DFT results

Q: What does r2SCAN give for MoSiC₂ in P3m1, No. 156?
A: The unit cell dimension a is 3.107 Å and the cell length c is 10.98 Å.

Task: estimate the PBE result for the NiAl₅ (100) surface in Cmmm, No. 65 (7.8 Å thick layer) (remark: doubtful).
Answer: density of states within about 0.2 eV of the Fermi energy 0.474 states/eV per atom

Q: What does PBE give for the TiCrAlC (101̄0) surface in P3̄m1, No. 164 (10.3 Å thick layer) (remark: doubtful)?
A: The average nearest-neighbour interatomic distance is 2.151 Å, the vertical distance between the film's topmost and bottommost nuclei is 9.289 Å and the minimum interatomic distance is 1.900 Å.

Q: What does EAM (force field) give for the L10 PdPt (110) surface in P4/mmm, No. 123 (9.7 Å thick layer)?
A: The surface energy σ is 2.02 J/m².

Q: What does LAK give for the NaNCO (112̄0) surface in R3m, No. 160 (6.9 Å thick layer)?
A: The ionization potential is 6.49 eV.

Task: estimate the PBE result for B₂NAs in Cm, No. 8.
Answer: volume per atom 10.9 Å³/atom

Task: estimate the PW91 result for neutral V_{Si} (site 14 of 15) in GeSi₁₅ in Cm, No. 8 (Si-rich case, periodic cell with 48 atoms) (remark: doubtful: it includes the strain energy of another functional's geometry).
Answer: formation energy 2.47 eV

Q: What does PBEsol give for the (11-20) surface of ZnSnSb2 in R3m (8.9 Å film)?
A: The average nearest-neighbour interatomic distance is 2.674 Å, the vertical distance between the film's topmost and bottommost nuclei is 7.398 Å and the minimum interatomic distance is 2.577 Å.

Task: estimate the PBEsol result for the Ir₂NiSi₆ (100) surface in I4/mmm, No. 139 (7.9 Å thick layer).
Answer: surface energy σ 1.57 J/m²

Q: What does PET-OMat-S+D3(BJ) (machine-learned potential) give for neutral V_{S} in CdHgSTe in P3m1, No. 156 (36-atom cell, μ_i = μ_i(pure element))?
A: The formation energy is 2.27 eV.

Q: What does PET-OMAD-S (machine-learned potential) give for Al₃Ga₂AsSb₄ in Cm, No. 8?
A: The isotropic shear modulus μ (Hill approximation) is 29.08 GPa, the E_VRH is 73.57 GPa, the maximum zone-centre vibrational frequency of the computational cell is 330.8 cm-1, the mixing enthalpy with respect to Cm Ga₅AsSb₄ and Cm Al₅AsSb₄ is 6.106 meV per atom, the isotropic Poisson ratio (VRH) is 0.265 and the theoretical Vickers hardness (H_v, empirical model) is 4.392 GPa.

Q: What does AM05 give for GeSi₅ in P3m1, No. 156 (remark: doubtful: it includes the strain energy of another functional's geometry)?
A: The formation enthalpy is 0.01 eV/atom.

Q: What does MACE-MPA-0 (machine-learned potential) give for the IrPtO₄ (100) surface in Cmmm, No. 65 (12.9 Å thick layer)?
A: The surface energy σ is 0.88 J/m².

Task: estimate the PBE result for Ni₃Al₄ in C2/m, No. 12.
Answer: volume per atom 14.5 Å³/atom

Task: estimate the PBE result for Mo_{W} in bcc tungsten (substitution level 1/32).
Answer: density of states within about 0.4 eV of the Fermi energy 0.474 states/eV per atom

Task: estimate the LDA result for NbW₃Te₈ in Pm, No. 6.
Answer: density of states within about 0.4 eV of the Fermi energy 0.311 states/eV per atom

When TiO2 (P42/mnm) is measured, the volume is 10.41 Å³/atom (diffraction).
Task: estimate the PET-OMat-S+D3(BJ) (machine-learned potential) result for columbite titanium dioxide.
Answer: volume per atom 10.3 Å³/atom

Q: What does r2SCAN give for Co₃NiSi₈ in Pm3̄m, No. 221?
A: The density of states within about 0.4 eV of the Fermi energy is 0.246 states/eV per atom.

Q: What does r2SCAN give for Se substituting for Te (next to 4 Zn) in MgZn2Te3 in P3m1 (1 in 12) (remark: doubtful: it includes the strain energy of another functional's geometry)?
A: The ΔE_sub is -0.32 eV.

Q: What does PBE give for Ba₂Mg₃HfZrCo₂ in Pm, No. 6?
A: The calculated density is 5.349 g/cm³, the average nearest-neighbour interatomic distance is 2.828 Å, the unit cell dimension a is 8.170 Å, the b is 3.723 Å, the cell length c is 8.270 Å and the lattice parameter β (conventional cell) is 114.9 deg.

Task: estimate the PET-OMat-S (machine-learned potential) result for a neutral Cl vacancy (site 2 of 2) in Cs2PtCl3F3 in Fmm2 (36-atom cell, from the pure elements).
Answer: formation energy 2.15 eV

Task: estimate the PBEsol result for Ga3As2N in Cmc21.
Answer: formation enthalpy -0.30 eV/atom

Q: What does PET-OMat-S (machine-learned potential) give for the Co₄HfZrSi₄ (010) surface in C2/m, No. 12 (3.7 Å thick layer)?
A: The surface energy σ is 2.26 J/m².

Task: estimate the HSE06@PBE result for an isolated sheet of Ga₂SeS in C2/m, No. 12 (2L).
Answer: theoretical smallest direct gap 2.559 eV

Q: What does LDA give for a neutral Bi vacancy in Ga2SbBi in R3m (28-atom cell)?
A: The density of states within about 0.4 eV of the Fermi energy is 0.233 states/eV per atom.

Task: estimate the r2SCAN result for neutral V_{Te} in palladium ditelluride in Pa3̄, No. 205 (Te-rich case, periodic cell with 24 atoms) (remark: doubtful: it includes the strain energy of another functional's geometry).
Answer: formation energy 1.44 eV

Task: estimate the PBEsol+D3 result for Ga₃As₂Sb in Imm2, No. 44.
Answer: volume per atom 24.6 Å³/atom

Task: estimate the LDA result for N substituting for C in C in Fd-3m (1 in 54) (remark: doubtful: it includes the strain energy of another functional's geometry).
Answer: ΔE_sub 3.81 eV

Task: estimate the PBEsol result for the titanium aluminide (112̄0) surface in P6̄m2, No. 187 (10.1 Å thick layer) (remark: doubtful: it includes the strain energy of another functional's geometry).
Answer: surface energy σ 1.74 J/m²

Task: estimate the revPBE result for the zincblende boron phosphide (110) surface (4.8 Å thick layer).
Answer: workfunction 5.76 eV

Q: What does PBE give for the In₂GaAlN₄ (112̄0) surface in P3m1, No. 156 (5.1 Å thick layer)?
A: The surface energy σ is 1.38 J/m².

Q: What does PBEsol give for WCu in P4/mmm, No. 123 (with -3% equibiaxial strain applied parallel to (001))?
A: The unit cell dimension a is 2.540 Å and the cell length c is 4.103 Å.